Q: What does MACE-MPA-0 (machine-learned potential) give for Ni7Ge2Si2 in No. 156?
A: The frequency of the lowest Γ-point optical mode (negative values denote imaginary frequencies) is 52.14 1/cm.

Q: What does r2SCAN give for ZnPb4SeTe4 in Imm2 (on the lattice of ZnHg4SeTe4)?
A: The average nearest-neighbour interatomic distance is 2.723 Å and the ⟨d_NN⟩ (Pb site, 4-fold coordination) is 2.853 Å.

Task: estimate the HSE06+D3(BJ) result for V2SnS5Te in No. 156.
Answer: average DOS within approximately ±0.2 eV of the Fermi level 0.052 states/eV per atom, spin polarization near the Fermi level 72.76 % and maximum local spin moment 1.366 μ_B

Q: What does MVS give for Cu2Ag2Co3 in No. 8 (pressure: 10 GPa)?
A: The calculated E_g is 0.00 eV.

Task: estimate the SevenNet-l3i5 (machine-learned potential) result for CoCr8 in No. 139 (uniaxial strain ∥ [100]: +2.4%, transverse dimensions constant).
Answer: total energy per atom referenced to zero strain 5.387 meV atom⁻¹ and uniaxial stress (+ tensile, − compressive) 6.064 GPa

Task: estimate the r2SCAN result for Si3CS8 in C2.
Answer: polycrystalline transverse sound velocity 2.585 km/s and Debye temperature Θ_D from the average sound velocity 295.8 K

Task: estimate the MACE-MPA-0 (machine-learned potential) result for MoTaN2 in No. 164.
Answer: frequency of the lowest Γ-point optical mode (negative values denote imaginary frequencies) 63.04 1/cm

Q: What does PBEsol+DMFT give for Co10TaNb in No. 149 (pressure: 1.5 GPa)?
A: The maximum long-time d-shell magnetic moment in the paramagnetic phase is 0.498 μ_B, the largest unscreened (instantaneous) d-shell local moment is 1.735 μ_B and the quasi-particle mass in units of the bare band mass is 1.720.

Q: What does PBEsol give for Zn3Co2Mn in No. 65?
A: The average DOS within approximately ±0.2 eV of the Fermi level is 0.862 states/eV per atom, the spin polarization near the Fermi level is -56.97 % and the maximum local spin moment is 2.901 μ_B.

Task: estimate the r2SCAN result for SnZrHf4N8 in No. 38 (uniaxial strain ε = +1.2% along [010]).
Answer: calculated E_g 0.51 eV

Q: What does r2SCAN give for Rb2LiCrI6 in P-3m1 (-2.25% biaxial strain in the (0001) plane, other dimensions held)?
A: The maximum local spin moment is 2.906 μ_B.

Q: What does SCAN0 give for ZnCdMgSe3 in No. 186?
A: The absorption edge at α = 10 μm⁻¹ is 4.242 eV, the optical reflectance for 589 nm light is 15.26 %, the index of refraction at 589 nm is 2.282, the extinction coefficient k at 589 nm is 0.000, the index of refraction at 193 nm is 2.801 and the extinction coefficient k at 193 nm is 1.353.

Task: estimate the HISS result for C22H19NOSe in P1 (at 2 GPa).
Answer: calculated E_g 3.34 eV

Q: What does HSE06 give for CaBa2B6O12 in No. 148?
A: The E_f is -2.85 eV/atom.

Q: What does MACE-MPA-0 (machine-learned potential) give for Ti3Ta2ZrGe2Si in No. 38?
A: The E_f is -0.63 eV/atom.

Task: estimate the HSE06 result for kesterite-type SnZnCu2Se4 (applied [100]–[001] shear of +1.5%).
Answer: calculated E_g 0.78 eV
Experiment gives unstrained SnZnCu2Se4 (tetragonal (kesterite or stannite), I-4) a band gap of 0.93 eV (300 K, spectroscopic ellipsometry).